Computed values

Formula & Symmetry & System & Theory & Bulk modulus [GPa] & expt. \\
\hline
ordered Hf$_{0.75}$Ti$_{0.25}$N & Pm-3m, #221 & - & PET-OMAD-S (machine-learned potential) & 248 & - \\
TaV & Pm-3m, #221 & - & PBEsol & 201 & - \\
defect chalcopyrite CdGa2Se4 & I-4 & - & PET-OMAD-S (machine-learned potential) & 35 & bulk modulus = 41.5 GPa (experimental value quoted from Grzechnik et al.) \\
ordered Al$_{0.25}$In$_{0.75}$Sb & P-43m, #215 & - & PET-OMAD-S (machine-learned potential) & 42 & - \\
ordered In$_{0.5}$Ga$_{0.5}$N & P3m1, #156 & - & PBEsol & 156 & - \\
antifluorite Na2S & Fm-3m & +1% biaxial strain in the (001) plane & PBEsol & 28 & unstrained Na2S (antifluorite, Fm-3m): bulk modulus = 49.4 GPa \\
ZrSiC$_2$ & P3m1, #156 & - & MACE-MPA-0 (machine-learned potential) & 145 & - \\
RuCuNb$_2$ & P4/mmm, #123 & - & PBEsol & 210 & - \\
PdCdF$_6$ & R-3, #148 & - & PET-OMAD-S (machine-learned potential) & 28 & - \\
Zn2TeS & P-4m2 & - & PBEsol & 62 & - \\
B2 PdBe & Pm-3m, #221 & - & PET-OMAD-S (machine-learned potential) & 174 & - \\
AuGa2 & Fm-3m & - & PET-OMAD-S (machine-learned potential) & 84 & - \\